Simulation summary

When orthorhombic HfSnO4 [Cmmm, orthorhombic] is calculated with Boltzmann equation in r2SCAN, the ratio of coherence conductivity κc to total lattice thermal conductivity κL at 300 K (BTE with the r2SCAN functional) is 1.01 %, the ratio of κL in the most conductive direction to that in the least conductive at 300 K (Boltzmann transport, r²SCAN) is 1.84, the r2SCAN BTE phonon thermal conductivity κph in the direction of poorest heat conduction at 300 K is 25.40 W/(m K), the average phonon linewidth-to-frequency ratio at 300 K from the Boltzmann transport equation with r2SCAN is 1.04 % and the isotropic average of the lattice thermal conductivity tensor at 300 K (Boltzmann transport, r2SCAN meta-GGA) is 33.10 W/(m K). When Li2C2 [Immm] is calculated with Boltzmann equation in r2SCAN, the ratio of coherence conductivity κc to total lattice thermal conductivity κL at 300 K (BTE with the r2SCAN functional) is 5.07 %, the ratio of κL in the most conductive direction to that in the least conductive at 300 K (Boltzmann transport, r²SCAN) is 1.66, the r2SCAN BTE phonon thermal conductivity κph in the direction of poorest heat conduction at 300 K is 7.00 W/(m K), the average phonon linewidth-to-frequency ratio at 300 K from the Boltzmann transport equation with r2SCAN is 6.07 %, the isotropic average of the lattice thermal conductivity tensor at 300 K (Boltzmann transport, r2SCAN meta-GGA) is 8.64 W/(m K) and the average lattice thermal conductivity at 300 K for a grain size of 20 nm (r2SCAN) is 4.99 W/(m K). We ran Boltzmann equation in r2SCAN on MgRh2S4 [Fd-3m] and found that its ratio of coherence conductivity κc to total lattice thermal conductivity κL at 300 K (BTE with the r2SCAN functional) is 1.00 %, its ratio of κL in the most conductive direction to that in the least conductive at 300 K (Boltzmann transport, r²SCAN) is 1.00, its r2SCAN BTE phonon thermal conductivity κph in the direction of poorest heat conduction at 300 K is 24.26 W/(m K), its average phonon linewidth-to-frequency ratio at 300 K from the Boltzmann transport equation with r2SCAN is 0.40 % and its r2SCAN direction-averaged lattice thermal conductivity κL at 300 K is 24.3 W/(m K). When rhombohedral Nb3N2 [R-3c, rhombohedral] is calculated with Boltzmann equation in r2SCAN, the ratio of coherence conductivity κc to total lattice thermal conductivity κL at 300 K (BTE with the r2SCAN functional) is 0.19 % and the average phonon linewidth-to-frequency ratio at 300 K from the Boltzmann transport equation with r2SCAN is 0.15 %. When CdZnTe2 [I-42d] is calculated with Boltzmann equation in r2SCAN+rVV10, the ratio of coherence conductivity κc to total lattice thermal conductivity κL at 300 K (BTE with the r2SCAN functional) is 2.06 %, the ratio of κL in the most conductive direction to that in the least conductive at 300 K (Boltzmann transport, r²SCAN) is 1.09, the r2SCAN BTE phonon thermal conductivity κph in the direction of poorest heat conduction at 300 K is 5.08 W/(m K), the average phonon linewidth-to-frequency ratio at 300 K from the Boltzmann transport equation with r2SCAN is 1.50 % and the isotropic average of the lattice thermal conductivity tensor at 300 K (Boltzmann transport, r2SCAN meta-GGA) is 5.38 W/(m K). Measurements on Cd0.5Zn0.5Te (alloy, F-43m) find a thermal conductivity of 2.473 W/(m K) (295 K, photopyroelectric diffusivity and effusivity). We ran Boltzmann equation in r2SCAN on Cd4ZnS5 [R3m] and found that its ratio of coherence conductivity κc to total lattice thermal conductivity κL at 300 K (BTE with the r2SCAN functional) is 1.55 %, its ratio of κL in the most conductive direction to that in the least conductive at 300 K (Boltzmann transport, r²SCAN) is 1.12, its r2SCAN BTE phonon thermal conductivity κph in the direction of poorest heat conduction at 300 K is 6.96 W/(m K), its mean relative phonon linewidth at 300 K (r2SCAN) is 1.5 % and its isotropic average of the lattice thermal conductivity tensor at 300 K (Boltzmann transport, r2SCAN meta-GGA) is 7.54 W/(m K). We ran Boltzmann equation in r2SCAN on La3AlO6 [Cmc21] and found that its ratio of coherence conductivity κc to total lattice thermal conductivity κL at 300 K (BTE with the r2SCAN functional) is 12.46 %, its maximum-to-minimum directional phonon thermal conductivity ratio at 300 K from the r²SCAN functional is 1.79, its minimum over directions of the r2SCAN lattice thermal conductivity (LTC) at 300 K is 2.29 W/(m K), its mean relative phonon linewidth at 300 K (r2SCAN) is 2.5 % and its isotropic average of the lattice thermal conductivity tensor at 300 K (Boltzmann transport, r2SCAN meta-GGA) is 3.10 W/(m K). We ran Boltzmann equation in r2SCAN on monoclinic ordered Mg0.25Zn0.75O [Cm, monoclinic] and found that its ratio of coherence conductivity κc to total lattice thermal conductivity κL at 300 K (BTE with the r2SCAN functional) is 1.00 %, its ratio of κL in the most conductive direction to that in the least conductive at 300 K (Boltzmann transport, r²SCAN) is 1.21, its r2SCAN BTE phonon thermal conductivity κph in the direction of poorest heat conduction at 300 K is 26.40 W/(m K), its average phonon linewidth-to-frequency ratio at 300 K from the Boltzmann transport equation with r2SCAN is 0.90 %, its isotropic average of the lattice thermal conductivity tensor at 300 K (Boltzmann transport, r2SCAN meta-GGA) is 28.39 W/(m K) and its average lattice thermal conductivity at 300 K for a grain size of 20 nm (r2SCAN) is 7.1 W/(m K). When cubic ordered Cd0.75Zn0.25S [P-43m, cubic] is calculated with Boltzmann equation in r2SCAN+rVV10, the ratio of coherence conductivity κc to total lattice thermal conductivity κL at 300 K (BTE with the r2SCAN functional) is 2.14 %, the ratio of κL in the most conductive direction to that in the least conductive at 300 K (Boltzmann transport, r²SCAN) is 1.00, the r2SCAN BTE phonon thermal conductivity κph in the direction of poorest heat conduction at 300 K is 9.38 W/(m K), the average phonon linewidth-to-frequency ratio at 300 K from the Boltzmann transport equation with r2SCAN is 0.85 % and the direction-averaged lattice thermal conductivity κL at 300 K from dispersion-corrected r2SCAN is 9.38 W/(m K). We ran Boltzmann equation in r2SCAN on monoclinic Zn2Te3O8 [C2/c, monoclinic] and found that its ratio of coherence conductivity κc to total lattice thermal conductivity κL at 300 K (BTE with the r2SCAN functional) is 24.00 %, its ratio of κL in the most conductive direction to that in the least conductive at 300 K (Boltzmann transport, r²SCAN) is 1.50, its r2SCAN BTE phonon thermal conductivity κph in the direction of poorest heat conduction at 300 K is 1.51 W/(m K), its average phonon linewidth-to-frequency ratio at 300 K from the Boltzmann transport equation with r2SCAN is 3.70 % and its isotropic average of the lattice thermal conductivity tensor at 300 K (Boltzmann transport, r2SCAN meta-GGA) is 1.81 W/(m K). When beta-CdIn2Se4 [I-4, tetragonal] is calculated with Boltzmann equation in r2SCAN+rVV10, the ratio of coherence conductivity κc to total lattice thermal conductivity κL at 300 K (BTE with the r2SCAN functional) is 1.50 %, the ratio of κL in the most conductive direction to that in the least conductive at 300 K (Boltzmann transport, r²SCAN) is 1.27, the r2SCAN BTE phonon thermal conductivity κph in the direction of poorest heat conduction at 300 K is 3.34 W/(m K), the average phonon linewidth-to-frequency ratio at 300 K from the Boltzmann transport equation with r2SCAN is 1.10 %, the isotropic average of the lattice thermal conductivity tensor at 300 K (Boltzmann transport, r2SCAN meta-GGA) is 3.63 W/(m K) and the average lattice thermal conductivity at 300 K for a grain size of 20 nm (r2SCAN+rVV10) is 1.15 W/(m K). We ran Boltzmann equation in r2SCAN on BeGeP2 [I-42d] and found that its ratio of coherence conductivity κc to total lattice thermal conductivity κL at 300 K (BTE with the r2SCAN functional) is 0.36 %, its ratio of κL in the most conductive direction to that in the least conductive at 300 K (Boltzmann transport, r²SCAN) is 1.05, its r2SCAN BTE phonon thermal conductivity κph in the direction of poorest heat conduction at 300 K is 66.38 W/(m K), its average phonon linewidth-to-frequency ratio at 300 K from the Boltzmann transport equation with r2SCAN is 0.21 % and its isotropic average of the lattice thermal conductivity tensor at 300 K (Boltzmann transport, r2SCAN meta-GGA) is 67.59 W/(m K). We ran Boltzmann equation in r2SCAN+rVV10 on tetragonal CdSiSb2 [I-42d, tetragonal] and found that its ratio of coherence conductivity κc to total lattice thermal conductivity κL at 300 K (BTE with the r2SCAN functional) is 1.69 %, its ratio of κL in the most conductive direction to that in the least conductive at 300 K (Boltzmann transport, r²SCAN) is 1.10, its r2SCAN BTE phonon thermal conductivity κph in the direction of poorest heat conduction at 300 K is 5.50 W/(m K), its average phonon linewidth-to-frequency ratio at 300 K from the Boltzmann transport equation with r2SCAN is 1.00 % and its isotropic average of the lattice thermal conductivity tensor at 300 K (Boltzmann transport, r2SCAN meta-GGA) is 5.87 W/(m K). When Lu2CdSe4 [Fd-3m] is calculated with Boltzmann equation in r2SCAN+rVV10, the ratio of coherence conductivity κc to total lattice thermal conductivity κL at 300 K (BTE with the r2SCAN functional) is 4.74 %, the ratio of κL in the most conductive direction to that in the least conductive at 300 K (Boltzmann transport, r²SCAN) is 1.00, the r2SCAN BTE phonon thermal conductivity κph in the direction of poorest heat conduction at 300 K is 3.86 W/(m K), the average phonon linewidth-to-frequency ratio at 300 K from the Boltzmann transport equation with r2SCAN is 1.67 % and the isotropic average of the lattice thermal conductivity tensor at 300 K (Boltzmann transport, r2SCAN meta-GGA) is 3.86 W/(m K). When NbP [I41md] is calculated with Boltzmann equation in r2SCAN, the ratio of coherence conductivity κc to total lattice thermal conductivity κL at 300 K (BTE with the r2SCAN functional) is 0.22 % and the average phonon linewidth-to-frequency ratio at 300 K from the Boltzmann transport equation with r2SCAN is 0.23 %. We ran Boltzmann equation in r2SCAN+rVV10 on hexagonal NaMo3Se3 [P6_3/m, hexagonal] and found that its ratio of coherence conductivity κc to total lattice thermal conductivity κL at 300 K (BTE with the r2SCAN functional) is 2.84 % and its average phonon linewidth-to-frequency ratio at 300 K from the Boltzmann transport equation with r2SCAN is 2.60 %. When columbite MgNb2O6 is calculated with Boltzmann equation in r2SCAN, the ratio of coherence conductivity κc to total lattice thermal conductivity κL at 300 K (BTE with the r2SCAN functional) is 10.22 %, the ratio of κL in the most conductive direction to that in the least conductive at 300 K (Boltzmann transport, r²SCAN) is 1.65, the r2SCAN BTE phonon thermal conductivity κph in the direction of poorest heat conduction at 300 K is 4.95 W/(m K), the average phonon linewidth-to-frequency ratio at 300 K from the Boltzmann transport equation with r2SCAN is 1.66 % and the r2SCAN direction-averaged lattice thermal conductivity κL at 300 K is 6.1 W/(m K). When tetragonal BaInAlTe4 [P4/nbm, tetragonal] is calculated with Boltzmann equation in r2SCAN, the ratio of coherence conductivity κc to total lattice thermal conductivity κL at 300 K (BTE with the r2SCAN functional) is 4.92 %, the ratio of κL in the most conductive direction to that in the least conductive at 300 K (Boltzmann transport, r²SCAN) is 1.69, the r2SCAN BTE phonon thermal conductivity κph in the direction of poorest heat conduction at 300 K is 1.28 W/(m K), the average phonon linewidth-to-frequency ratio at 300 K from the Boltzmann transport equation with r2SCAN is 1.50 % and the r2SCAN direction-averaged lattice thermal conductivity κL at 300 K is 1.58 W/(m K). We ran Boltzmann equation in r2SCAN on Ruddlesden-Popper Ba2SnO4 and found that its ratio of coherence conductivity κc to total lattice thermal conductivity κL at 300 K (BTE with the r2SCAN functional) is 3.51 %, its ratio of κL in the most conductive direction to that in the least conductive at 300 K (Boltzmann transport, r²SCAN) is 1.33, its r2SCAN BTE phonon thermal conductivity κph in the direction of poorest heat conduction at 300 K is 4.99 W/(m K), its average phonon linewidth-to-frequency ratio at 300 K from the Boltzmann transport equation with r2SCAN is 2.33 % and its r2SCAN direction-averaged lattice thermal conductivity κL at 300 K is 6.09 W/(m K). When rhombohedral Cu3TaSe3S [R3m, rhombohedral] is calculated with Boltzmann equation in r2SCAN, the ratio of coherence conductivity κc to total lattice thermal conductivity κL at 300 K (BTE with the r2SCAN functional) is 1.26 %, the ratio of κL in the most conductive direction to that in the least conductive at 300 K (Boltzmann transport, r²SCAN) is 1.07, the r2SCAN BTE phonon thermal conductivity κph in the direction of poorest heat conduction at 300 K is 4.92 W/(m K), the average phonon linewidth-to-frequency ratio at 300 K from the Boltzmann transport equation with r2SCAN is 1.86 % and the r2SCAN direction-averaged lattice thermal conductivity κL at 300 K is 5.14 W/(m K). We ran Boltzmann equation in r2SCAN on B20 RuSi and found that its ratio of coherence conductivity κc to total lattice thermal conductivity κL at 300 K (BTE with the r2SCAN functional) is 1.04 %, its ratio of κL in the most conductive direction to that in the least conductive at 300 K (Boltzmann transport, r²SCAN) is 1.00, its r2SCAN BTE phonon thermal conductivity κph in the direction of poorest heat conduction at 300 K is 15.94 W/(m K), its average phonon linewidth-to-frequency ratio at 300 K from the Boltzmann transport equation with r2SCAN is 0.66 % and its r2SCAN direction-averaged lattice thermal conductivity κL at 300 K is 15.9 W/(m K). We ran Boltzmann equation in r2SCAN on trigonal Mn2ScO6 [P-31m, trigonal] and found that its ratio of coherence conductivity κc to total lattice thermal conductivity κL at 300 K (BTE with the r2SCAN functional) is 3.59 % and its average phonon linewidth-to-frequency ratio at 300 K from the Boltzmann transport equation with r2SCAN is 1.47 %. When MgSnP2 [I-42d] is calculated with Boltzmann equation in r2SCAN+rVV10, the ratio of coherence conductivity κc to total lattice thermal conductivity κL at 300 K (BTE with the r2SCAN functional) is 1.00 %, the ratio of κL in the most conductive direction to that in the least conductive at 300 K (Boltzmann transport, r²SCAN) is 1.13, the r2SCAN BTE phonon thermal conductivity κph in the direction of poorest heat conduction at 300 K is 17.92 W/(m K), the average phonon linewidth-to-frequency ratio at 300 K from the Boltzmann transport equation with r2SCAN is 0.80 % and the direction-averaged lattice thermal conductivity κL at 300 K from dispersion-corrected r2SCAN is 18.7 W/(m K). We ran Boltzmann equation in r2SCAN+rVV10 on SrSbO2Cl [Cmcm] and found that its ratio of coherence conductivity κc to total lattice thermal conductivity κL at 300 K (BTE with the r2SCAN functional) is 3.12 %, its ratio of κL in the most conductive direction to that in the least conductive at 300 K (Boltzmann transport, r²SCAN) is 4.32, its r2SCAN BTE phonon thermal conductivity κph in the direction of poorest heat conduction at 300 K is 2.23 W/(m K), its average phonon linewidth-to-frequency ratio at 300 K from the Boltzmann transport equation with r2SCAN is 2.04 % and its isotropic average of the lattice thermal conductivity tensor at 300 K (Boltzmann transport, r2SCAN meta-GGA) is 5.28 W/(m K). When rhombohedral KLaTe2 [R-3m, rhombohedral] is calculated with Boltzmann equation in r2SCAN, the ratio of coherence conductivity κc to total lattice thermal conductivity κL at 300 K (BTE with the r2SCAN functional) is 2.63 %, the ratio of κL in the most conductive direction to that in the least conductive at 300 K (Boltzmann transport, r²SCAN) is 2.27, the r2SCAN BTE phonon thermal conductivity κph in the direction of poorest heat conduction at 300 K is 1.42 W/(m K), the mean relative phonon linewidth at 300 K (r2SCAN) is 1.5 % and the r2SCAN direction-averaged lattice thermal conductivity κL at 300 K is 2.62 W/(m K). We ran Boltzmann equation in r2SCAN+rVV10 on chalcopyrite MgGeAs2 and found that its ratio of coherence conductivity κc to total lattice thermal conductivity κL at 300 K (BTE with the r2SCAN functional) is 1.03 %, its ratio of κL in the most conductive direction to that in the least conductive at 300 K (Boltzmann transport, r²SCAN) is 1.12, its r2SCAN BTE phonon thermal conductivity κph in the direction of poorest heat conduction at 300 K is 14.24 W/(m K), its average phonon linewidth-to-frequency ratio at 300 K from the Boltzmann transport equation with r2SCAN is 0.64 % and its direction-averaged lattice thermal conductivity κL at 300 K from dispersion-corrected r2SCAN is 14.8 W/(m K). When monoclinic MgZr4O9 [C2/m, monoclinic] is calculated with Boltzmann equation in r2SCAN, the ratio of coherence conductivity κc to total lattice thermal conductivity κL at 300 K (BTE with the r2SCAN functional) is 12.26 %, the average phonon linewidth-to-frequency ratio at 300 K from the Boltzmann transport equation with r2SCAN is 2.53 %, the isotropic average of the lattice thermal conductivity tensor at 300 K (Boltzmann transport, r2SCAN meta-GGA) is 6.49 W/(m K) and the average lattice thermal conductivity at 300 K for a grain size of 20 nm (r2SCAN) is 3.46 W/(m K). When orthorhombic Ac3AlSe6 [Cmc2_1, orthorhombic] is calculated with Boltzmann equation in r2SCAN+rVV10, the ratio of coherence conductivity κc to total lattice thermal conductivity κL at 300 K (BTE with the r2SCAN functional) is 6.25 %, the ratio of κL in the most conductive direction to that in the least conductive at 300 K (Boltzmann transport, r²SCAN) is 1.34, the r2SCAN BTE phonon thermal conductivity κph in the direction of poorest heat conduction at 300 K is 1.53 W/(m K), the average phonon linewidth-to-frequency ratio at 300 K from the Boltzmann transport equation with r2SCAN is 1.41 % and the direction-averaged lattice thermal conductivity κL at 300 K from dispersion-corrected r2SCAN is 1.8 W/(m K). We ran Boltzmann equation in r2SCAN+D4 on NbO2I [Pnma] and found that its ratio of coherence conductivity κc to total lattice thermal conductivity κL at 300 K (BTE with the r2SCAN functional) is 1.94 %, its isotropic average of the lattice thermal conductivity tensor at 300 K (Boltzmann transport, r2SCAN meta-GGA) is 8.18 W/(m K), its mean fractional phonon linewidth ⟨Γ/ω⟩ at T = 300 K from vdW-corrected r²SCAN is 1.6 %, its r2SCAN BTE phonon thermal conductivity κph in the direction of poorest heat conduction at 300 K is 1.11 W/(m K) and its κ_lat anisotropy (most conductive over least conductive direction) at T = 300 K in r2SCAN with a dispersion correction is 10.61. When tetragonal La2ReO5 [I4/m, tetragonal] is calculated with Boltzmann equation in r2SCAN, the ratio of coherence conductivity κc to total lattice thermal conductivity κL at 300 K (BTE with the r2SCAN functional) is 6.56 %, the ratio of κL in the most conductive direction to that in the least conductive at 300 K (Boltzmann transport, r²SCAN) is 1.03, the r2SCAN BTE phonon thermal conductivity κph in the direction of poorest heat conduction at 300 K is 6.05 W/(m K), the average phonon linewidth-to-frequency ratio at 300 K from the Boltzmann transport equation with r2SCAN is 2.70 % and the r2SCAN direction-averaged lattice thermal conductivity κL at 300 K is 6.12 W/(m K). We ran Boltzmann equation in r2SCAN on monoclinic Cu2CdSiSe2S2 [C2, monoclinic] and found that its ratio of coherence conductivity κc to total lattice thermal conductivity κL at 300 K (BTE with the r2SCAN functional) is 2.97 %, its ratio of κL in the most conductive direction to that in the least conductive at 300 K (Boltzmann transport, r²SCAN) is 1.21, its r2SCAN BTE phonon thermal conductivity κph in the direction of poorest heat conduction at 300 K is 2.92 W/(m K), its average phonon linewidth-to-frequency ratio at 300 K from the Boltzmann transport equation with r2SCAN is 3.40 % and its isotropic average of the lattice thermal conductivity tensor at 300 K (Boltzmann transport, r2SCAN meta-GGA) is 3.28 W/(m K). We ran Boltzmann equation in r2SCAN on hexagonal Na6WP4 [P6_3mc, hexagonal] and found that its ratio of coherence conductivity κc to total lattice thermal conductivity κL at 300 K (BTE with the r2SCAN functional) is 11.22 %, its ratio of κL in the most conductive direction to that in the least conductive at 300 K (Boltzmann transport, r²SCAN) is 1.24, its r2SCAN BTE phonon thermal conductivity κph in the direction of poorest heat conduction at 300 K is 1.79 W/(m K), its average phonon linewidth-to-frequency ratio at 300 K from the Boltzmann transport equation with r2SCAN is 2.20 % and its isotropic average of the lattice thermal conductivity tensor at 300 K (Boltzmann transport, r2SCAN meta-GGA) is 1.93 W/(m K).